At the WC level, Ca<sub>2</sub>IrInO<sub>6</sub> (space group #12) shows a net moment of 0.19 μB/atom.
According to r²SCAN, CsPuCO5 (space group P63/mmc) has a net moment of 0.38 μB/atom.
According to LDA, CdMnSSe (space group #25) (spin-polarized, FM) has a net moment of 1.24 μB/atom.
At the HSE03 level, V<sub>4</sub>CuTe<sub>8</sub> (space group #216) shows a net moment of 0.54 μB/atom.
According to r²SCAN-L, Mo<sub>2</sub>Co<sub>5</sub>Rh (space group #38) (+3% equibiaxial strain in (010)) has a net moment of 0.37 μB/atom.
According to r²SCAN, MnTe (space group #87) has a net moment of 2.25 μB/atom.
At the GGA-PBEsol level, TaMoFe4 (space group P-3m1) (remark: doubtful) shows a net moment of 0.31 μB/atom.
At the PBEsol+SOC level, L12 Fe3Pt (space group Pm-3m) shows a net moment of 2.01 μB/atom. In experiments on Fe3Pt (Pm-3m), the saturation moment per atom is 2.15 μB.
At the HISS level, Fe<sub>2</sub>WCSn (space group #123) (+2% equibiaxial strain in (001)) shows a net moment of 0.84 μB/atom.
According to GGA-PBEsol, Fe13Ga3 (space group Amm2) has a net moment of 1.75 μB/atom.
At the GGA-PBEsol level, FeRhCu<sub>2</sub> (space group #123) shows a net moment of 0.95 μB/atom.
According to GGA-PBEsol, MnPt<sub>2</sub>Co<sub>3</sub> (space group #12) has a net moment of 1.39 μB/atom.